1. tetragonal MgVF6 (P4/mmm, #123), 33% unlike-species pairs, P4/mmm ordering: r²SCAN D_calc 2.739 g/cm^3, mean NN distance 1.854 angstrom
2. trigonal Nb2Co4Al3 (P-3m1, #164): r²SCAN D_calc 6.904 g/cm^3, mean NN distance 2.511 angstrom, a-axis length 4.221 angstrom, c lattice constant 7.831 angstrom, mean distance d_avg of the 14 nearest atoms from the Nb site 2.764 angstrom
3. monoclinic Zr2GaSe4 (P2/m, #10): r²SCAN D_calc 5.037 g/cm^3, mean NN distance 2.756 angstrom, a-axis length 6.530 angstrom, b-axis length 3.766 angstrom, c lattice constant 7.618 angstrom, β (conventional cell) 91.44 degrees
4. cubic MgV2Se4 (Fd-3m, #227): r²SCAN D_calc 4.712 g/cm^3, mean NN distance 2.543 angstrom, a-axis length 10.76 angstrom, mean distance d_avg of the 4 nearest atoms from the Se site 2.568 angstrom
5. orthorhombic TiPt3Li2 (Cmmm, #65): r²SCAN D_calc 12.97 g/cm^3, mean NN distance 2.595 angstrom, a-axis length 4.110 angstrom, b-axis length 11.93 angstrom, c lattice constant 3.378 angstrom, mean distance d_avg of the 12 nearest atoms from the Li site 2.705 angstrom
6. orthorhombic In4Co (Ibam, #72): GGA-PBEsol D_calc 7.956 g/cm^3, mean NN distance 2.638 angstrom, a-axis length 6.918 angstrom, b-axis length 11.30 angstrom, c lattice constant 5.532 angstrom, mean distance d_avg of the 2 nearest atoms from the In site 2.644 angstrom
7. rhombohedral CdCN2 (cadmium cyanamide) (R-3m, #166): rev-vdW-DF2 D_calc 4.727 g/cm^3, mean NN distance 1.523 angstrom, a-axis length 3.562 angstrom, c lattice constant 14.62 angstrom, mean distance d_avg of the 2 nearest atoms from the Cd site 2.381 angstrom [measured: a = 3.532, c = 14.555 Å (diffraction)]
8. Te3Bi4 (R-3m): r2SCAN+D3(BJ) D_calc 8.258 g/cm^3, mean NN distance 3.089 angstrom, a-axis length 4.442 angstrom, c lattice constant 86.04 angstrom, average distance from the Bi site to its first coordination shell 3.125 angstrom [measured: Te3Bi4 (pilsenite, R-3m): density = 8.45 g/cm³]
9. NiPdSn2S6 (Cm): r2SCAN+rVV10 D_calc 4.350 g/cm^3, mean NN distance 2.328 angstrom, a-axis length 14.73 angstrom, b-axis length 3.517 angstrom, c lattice constant 9.177 angstrom, β (conventional cell) 107.2 degrees
10. WSSe (P-3m1): r2SCAN+D3(BJ) D_calc 8.490 g/cm^3, mean NN distance 2.449 angstrom
11. monoclinic Au2MnF6 (C2/m, #12): GGA-PBEsol D_calc 6.719 g/cm^3, mean NN distance 1.887 angstrom, a-axis length 6.143 angstrom, b-axis length 9.870 angstrom, c lattice constant 4.858 angstrom, β (conventional cell) 109.2 degrees
12. tetragonal Co3N2 (I4/mmm, #139): GGA-PBEsol D_calc 7.798 g/cm^3, mean NN distance 1.836 angstrom, a-axis length 2.740 angstrom, c lattice constant 11.62 angstrom, average distance from the Co site to its first coordination shell 1.927 angstrom
13. Sr3NbFe2Se9 (P-3m1): GGA-PBEsol D_calc 5.572 g/cm^3, mean NN distance 2.623 angstrom, a-axis length 6.940 angstrom, c lattice constant 8.419 angstrom, mean distance d_avg of the 2 nearest atoms from the Se site 2.450 angstrom
14. orthorhombic Cu2InSn (Amm2, #38): r²SCAN D_calc 8.409 g/cm^3, mean NN distance 2.594 angstrom, a-axis length 4.085 angstrom, b-axis length 3.645 angstrom, c lattice constant 9.565 angstrom, minimum pair distance r_min around Sn sites 2.690 angstrom
15. cubic Ag3BiSe4 (P-43m, #215): r²SCAN D_calc 6.233 g/cm^3, mean NN distance 2.625 angstrom, a-axis length 6.092 angstrom, mean distance d_avg of the 4 nearest atoms from the Bi site 2.722 angstrom
16. Co2Ag3Ni3 (Amm2): GGA-PBEsol D_calc 10.01 g/cm^3, mean NN distance 2.486 angstrom, a-axis length 2.612 angstrom, b-axis length 11.78 angstrom, c lattice constant 6.660 angstrom, mean distance d_avg of the 11 nearest atoms from the Ni site 2.566 angstrom
17. rhombohedral WFeCo4Al2 (R-3m, #166): r²SCAN D_calc 9.133 g/cm^3, mean NN distance 2.468 angstrom, a-axis length 4.087 angstrom, c lattice constant 19.97 angstrom, mean distance d_avg of the 8 nearest atoms from the W site 2.510 angstrom
18. tetragonal GeSb2Se4 (I-4m2, #119): r²SCAN D_calc 5.752 g/cm^3, mean NN distance 2.817 angstrom, a-axis length 5.694 angstrom, c lattice constant 11.26 angstrom, average distance from the Se site to its first coordination shell 2.839 angstrom
19. triclinic C7H7ClN2O (P-1, #2): r2SCAN+D3(BJ) D_calc 1.607 g/cm^3, mean NN distance 1.174 angstrom, a-axis length 6.998 angstrom, b-axis length 7.573 angstrom, c lattice constant 8.173 angstrom, average distance from the Cl site to its first coordination shell 2.018 angstrom
20. hexagonal ZnTe (zinc telluride) (P63/mmc, #194), initially NiAs-type: GGA-PBEsol D_calc 7.065 g/cm^3, mean NN distance 2.831 angstrom, a-axis length 3.987 angstrom, c lattice constant 6.590 angstrom, minimum pair distance r_min around Zn sites 2.831 angstrom [measured: ZnTe (zincblende, F-43m): density = 5.6 g/cm³ (300 K)]
21. tetragonal PbHg4S3Te2 (I4/mmm, #139): r²SCAN D_calc 8.930 g/cm^3, mean NN distance 2.803 angstrom, a-axis length 4.163 angstrom, c lattice constant 29.20 angstrom, mean distance d_avg of the 6 nearest atoms from the Hg site 2.946 angstrom
22. monoclinic MnNi2Bi3S6 (C2/m, #12): GGA-PBEsol D_calc 6.897 g/cm^3, mean NN distance 2.412 angstrom, a-axis length 5.896 angstrom, b-axis length 10.23 angstrom, c lattice constant 8.185 angstrom, β (conventional cell) 104.7 degrees
23. trigonal Ta2TiSiC4 (P3m1, #156), 20% unlike-species pairs, P3m1 ordering: r²SCAN D_calc 7.820 g/cm^3, mean NN distance 2.000 angstrom, a-axis length 3.287 angstrom, c lattice constant 22.06 angstrom
24. tetragonal Hg8S3Se4Te (P4/mmm, #123): r²SCAN D_calc 9.445 g/cm^3, mean NN distance 2.729 angstrom, a-axis length 4.090 angstrom, c lattice constant 22.54 angstrom, mean distance d_avg of the 6 nearest atoms from the Hg site 2.867 angstrom
25. InPt5Pd2 (I4/mmm): r²SCAN D_calc 17.31 g/cm^3, mean NN distance 2.771 angstrom, a-axis length 3.982 angstrom, c lattice constant 15.77 angstrom, mean distance d_avg of the 12 nearest atoms from the In site 2.815 angstrom
26. hexagonal SbSe2 (P63/mmc, #194): r2SCAN+D3(BJ) D_calc 6.127 g/cm^3, mean NN distance 2.838 angstrom, a-axis length 3.821 angstrom, c lattice constant 11.99 angstrom, minimum pair distance r_min around Sb sites 2.838 angstrom
27. monoclinic In5P2N2Sb (C2, #5): r²SCAN D_calc 5.810 g/cm^3, mean NN distance 2.328 angstrom, a-axis length 12.39 angstrom, b-axis length 5.677 angstrom, c lattice constant 8.826 angstrom, β (conventional cell) 133.7 degrees
28. tetragonal Pd4CoNi4 (I4/mmm, #139): r²SCAN D_calc 10.48 g/cm^3, mean NN distance 2.500 angstrom, a-axis length 7.824 angstrom, c lattice constant 3.726 angstrom, mean distance d_avg of the 12 nearest atoms from the Co site 2.545 angstrom
29. cubic LaAg7O12 (Im-3, #204): r²SCAN D_calc 7.418 g/cm^3, mean NN distance 2.086 angstrom, a-axis length 7.863 angstrom, average distance from the Ag site to its first coordination shell 2.086 angstrom
30. rhombohedral Li2InBiBr6 (R-3, #148): GGA-PBEsol D_calc 4.259 g/cm^3, mean NN distance 2.790 angstrom, a-axis length 6.911 angstrom, c lattice constant 23.10 angstrom, mean distance d_avg of the 6 nearest atoms from the Li site 2.752 angstrom
31. monoclinic PdAuAg2Ga6 (P2, #3): r²SCAN D_calc 8.744 g/cm^3, mean NN distance 2.589 angstrom, a-axis length 5.239 angstrom, b-axis length 5.570 angstrom, c lattice constant 6.118 angstrom, β (conventional cell) 94.31 degrees
32. tetragonal CaGa2S4 (calcium thiogallate) (I4/m, #87): r²SCAN D_calc 3.031 g/cm^3, mean NN distance 2.366 angstrom, a-axis length 7.482 angstrom, c lattice constant 6.024 angstrom, mean distance d_avg of the 4 nearest atoms from the Ga site 2.290 angstrom